vdW-DF-cx predicts that monoclinic ZrTa₂C₃ in C2/m, #12 has a volume of 11.6 Å³/atom. rev-vdW-DF2 predicts that trigonal Ga₂InB₃As₆ in P3m1, #156 has a volume of 17.4 Å³/atom. PET-OMat-S+D3(BJ) (machine-learned potential) gives Sn3S5Se in Cm a volume of 23.4 Å³/atom. GGA-PBEsol gives quartz (silica) in P3₂21, #154 a volume of 12.9 Å³/atom. Measurements on it find a volume of 12.55 Å³/atom (diffraction). CHGNet 0.3.0 (machine-learned potential) gives Sr3TeO6 in R-3 a volume of 15.5 Å³/atom. Experiment gives Sr3TeO6 (P-1) a volume of 14.36 Å³/atom (296 K, diffraction). PBE+D3(BJ) gives Ga2NP in P-6m2 a volume of 19.6 Å³/atom. optB88-vdW predicts that orthorhombic Ag₃Cu₂NiSn₂ in Amm2, #38 has a volume of 17.1 Å³/atom. PBE+D3(BJ)-ATM gives tetragonal molybdenum dioxide a volume of 11.5 Å³/atom. Measurements on MoO2 (P42/mnm) find a volume of 11.02 Å³/atom (diffraction). DFT-LDA gives orthorhombic Cd₂Hg₂ZnS₅ in Imm2, #44 a volume of 23.3 Å³/atom. GGA-PBE gives hexagonal yttrium monotelluride in P6̄m2, #187 a volume of 29.6 Å³/atom. As measured, YTe (Fm-3m) has a volume of 28.30 Å³/atom (diffraction). GGA-PBE predicts that monoclinic Ga₂AlAs₃ in Cm, #8 has a volume of 23.7 Å³/atom. PBE+D3(BJ) gives 3R-molybdenum disulphide in R3m, #160 a volume of 17.2 Å³/atom. In experiments on MoS2 (R3m), the volume is 17.68 Å³/atom (diffraction). r2SCAN meta-GGA predicts that hexagonal ordered Ba₀.₇₅Ca₀.₂₅ in P6₃/mmc, #194 has a volume of 59.8 Å³/atom. PET-MAD-S 1.6 (machine-learned potential) gives monoclinic ordered Hf₀.₄Ti₀.₆N in C2/m, #12 a volume of 10.5 Å³/atom. MACE-MPA-0 (machine-learned potential) gives Y2Al3BN6 in P3m1 a volume of 12.5 Å³/atom. GGA-PBE predicts that orthorhombic CsAuO in Cmcm, #63 has a volume of 33.1 Å³/atom. As measured, CsAuO (I4/mmm) has a volume of 26.54 Å³/atom (diffraction). GGA-PBEsol gives cubic Pb₂TiBiO₆ in Fm3̄m, #225 (at 4 gigapascals) a volume of 13.6 Å³/atom. PET-OMAD-S (machine-learned potential) gives monoclinic InGa₇P₅As₃ in Cm, #8 a volume of 21.7 Å³/atom. EAM (force field) gives AuAg in Pm-3m a volume of 17.2 Å³/atom. GGA-PBEsol gives rhombohedral K₄HgCS in R3m, #160 (ε_biax = -1% in the (0001) plane) a volume of 29.4 Å³/atom. PBE+D3(BJ) predicts that cristobalite-type BPO4 in I-4 (+0.5% uniaxial strain along [100]) has a volume of 10.2 Å³/atom. Measurements on unstrained BPO4 (I-4) find a volume of 10.38 Å³/atom (diffraction). PET-OMAD-S (machine-learned potential) gives Na6CTe in Pmmm a volume of 31.7 Å³/atom. SCAN predicts that tetragonal SrAl₂TiO₆ in P4/mmm, #123 has a volume of 9.8 Å³/atom. CHGNet 0.3.0 (machine-learned potential) gives cubic MgZnAl₄O₈ in F4̄3m, #216 (ε_biax = +0.75% in the (111) plane) a volume of 9.8 Å³/atom. BLYP predicts that B8 magnesium telluride has a volume of 28.4 Å³/atom. As measured, MgTe (P63mc) has a volume of 33.00 Å³/atom (diffraction). PET-MAD-S 1.6 (machine-learned potential) predicts that rhombohedral ordered Mg₀.₅Hg₀.₅Se in R3m, #160 has a volume of 28.0 Å³/atom. GGA-PBEsol predicts that orthorhombic TiVGe₂Si₂ in F222, #22 has a volume of 14.0 Å³/atom. r2SCAN meta-GGA gives tetragonal Mo₂Ga₃ in P4/m, #83 a volume of 15.2 Å³/atom. DFT-LDA predicts that MoOs2Al in Fm-3m has a volume of 13.9 Å³/atom. GGA-PBE predicts that monoclinic NaVO₂ in C2/m, #12 has a volume of 10.4 Å³/atom. PET-OMat-S (machine-learned potential) predicts that orthorhombic CuPF₄ in Cmmm, #65 (at 12 gigapascals) has a volume of 11.4 Å³/atom. PET-MAD-S 1.6 (machine-learned potential) predicts that hexagonal AlY₆Li in P6̄m2, #187 has a volume of 27.8 Å³/atom.